Simulation summary

| Compound | Symmetry | Case | measured | Theory | Calculated band gap [eV] |
|---|---|---|---|---|---|
| SrMg₆La₅ | - | film, in (001) orientation,, roughly 8 Å in thickness, corresponding to a {110} face of the cubic parent | - | HISS | 0.00 |
| InP | - | (110) film, about 10 Å thick | - | r²SCAN+rVV10 | 1.30 |
| (101)-oriented tetragonal YScAs surface | P4/nmm | 3.6-Å-thick slab | - | DFT-HSE06 | 0.00 |
| (100)-oriented tetragonal EuGa₂Al₂ surface | I4/mmm | 8.4-Å-thick slab | - | DFT-HSE06 | 0.00 |
| InGaTe3 | Cmc21 | - | - | HSEsol | 0.98 |
| (010)-oriented rhombohedral HNiOCl surface | R3m | 9.7-Å-thick slab | - | HISS | 5.11 |
| MgScCu2 | P63/mmc | (10-10) surface, 3.8 Å film | - | DFT-PBEsol | 0.00 |
| (100)-oriented β-MoNi₄ surface | - | 5.7-Å-thick slab | bulk MoNi4 (I4/m): band gap 0 eV (metallic, no gap) | DFT (LDA) | 0.00 |